First-principles data

Formula & Symmetry & System & Functional & Remark & Result & observed \\
\hline
Nb$_2$Ru$_3$Co$_3$ & P$\bar{4}$m2, #115 & ε_[100] = -1%, uniaxial & PET-OMat-S (machine-learned potential) & - & mean atomic volume 13.5 A^3/atom & - \\
m-Ni$_4$B$_3$ & - & (100) in-plane biaxial strain of +1.5% & GGA-PBE & - & maximum distance from B to its first-shell neighbors 2.128 Å; strain perpendicular to the (100) plane -1.056 % & - \\
β-Fe$_2$PO$_5$ & - & (001) in-plane biaxial strain of +1% & GGA-PBEsol & - & strain perpendicular to the (001) plane -1.168 % & - \\
AsNbO$_4$ & Cmmm, #65 & - & LDA & - & theoretical E$_g$^dir 0.584 eV & - \\
NbP & I4$_1$md, #109 & +3% biaxial (110) strain at constant perpendicular cell length & SevenNet-0 (machine-learned potential) & - & strain energy E$_s$ 32.31 meV atom⁻¹; mean in-plane stress (negative in compression) 9.780 GPa & - \\
TaWS$_3$Se & P3m1, #156 & +2% biaxial (0001) strain at constant perpendicular cell length & LDA & - & DOS near E$_F$ (about ±0.2 eV) 0.429 states/eV per atom & - \\
LiNbSO & Pmm2, #25 & ε_[100] = -0.8%, uniaxial & GGA-PBE & - & unit-cell edge length a 3.187 Å; unit cell dimension b 3.719 Å; unit cell dimension c 5.166 Å; ρ 4.011 g/cc; average nearest-neighbor distance 2.078 Å; min. S–1NN distance 2.390 Å & - \\
Sc$_4$InN$_5$ & R$\bar{3}$m, #166 & (0001) in-plane biaxial strain of -0.8% & GGA-PBE & - & theoretical bandgap 0.43 eV & - \\
Ba2PbZrO6 & P4/mmm & - & vdW-DF & doubtful: it includes the strain energy of another functional's geometry & ΔE$_f$ -2.66 eV/atom & - \\
InAlTe$_2$ & R$\bar{3}$m, #166 & ε_[11$\bar{2}$0] = -2.4%, uniaxial & GGA-PBE & - & unit-cell edge length a 4.158 Å; unit cell dimension c 23.64 Å; ρ 5.679 g/cc; average nearest-neighbor distance 2.965 Å; min. Al–1NN distance 2.831 Å; maximum distance from Al to its first-shell neighbors 2.874 Å & - \\
Sn2SeS3 & - & sheet, +1.5% biaxial strain in its plane & r²SCAN & - & E$_{vac}$ − E$_{VBM}$ 6.95 eV & - \\
rock-salt LiH & - & +2% biaxial (001) strain at constant perpendicular cell length & AM05 & - & theoretical bandgap 2.63 eV & - \\
cubic TaC & - & (001) in-plane biaxial strain of -1.6% & GGA-PBE & - & mean atomic volume 10.9 A^3/atom & unstrained TaC (Fm-3m): volume 11.04 Å³/atom (diffraction) \\
SnSiGe$_2$ & C2/m, #12 & (001) in-plane biaxial strain of +2% & HSE & - & theoretical bandgap 0.33 eV & - \\
In₈TeSSe₆ & No. 160 & (0001) plane strained biaxially by -2% & PBE+D3(BJ) & - & unit-cell edge length a 7.937 Å; unit cell dimension c 25.50 Å; ρ 5.557 g/cc; average nearest-neighbor distance 2.629 Å; min. Te–1NN distance 2.801 Å; maximum distance from Te to its first-shell neighbors 2.801 Å & - \\
Na$_2$As$_2$SnS$_6$ & P$\bar{3}$, #147 & - & HSE06@PBE & - & theoretical bandgap 1.66 eV & - \\
Ga4PAs2Sb & R3m & - & GFN1-xTB (tight binding) & - & frequency of the lowest Γ-point optical mode (negative values denote imaginary frequencies) 27.87 cm⁻¹ & - \\
CaAl2Si2-type BaMg$_2$As$_2$ & P$\bar{3}$m1, #164 & - & GGA-PBE & - & mean atomic volume 27.5 A^3/atom & - \\
RbWO$_3$ & Pm$\bar{3}$m, #221 & - & GGA-PBEsol & - & mean atomic volume 12.5 A^3/atom & - \\
GeSb$_2$Se$_4$ & - & atomically thin sheet, +0.75% in-plane biaxial strain & MS2 & doubtful & E$_{vac}$ − E$_{VBM}$ 4.95 eV & - \\
NbMoSe$_4$ & P$\bar{6}$m2, #187 & (0001) in-plane biaxial strain of +0.75% & rev-vdW-DF2 & - & mean atomic volume 21.5 A^3/atom & - \\
Sn5S4Se & Immm & -2% biaxial strain in the (001) plane & PET-MAD-S 1.6 (machine-learned potential) & - & strain energy E$_s$ 6.401 meV atom⁻¹; mean in-plane stress (negative in compression) -2.039 GPa & - \\
Sc$_3$InB$_2$N$_6$ & C2, #5 & - & r²SCAN & doubtful & m$_h$* (harmonic average over directions) 1.601 m_0 & - \\
FeRhPtAl & Pmmm & - & LDA & - & net magnetic moment μ 0.92 μ_B/atom & - \\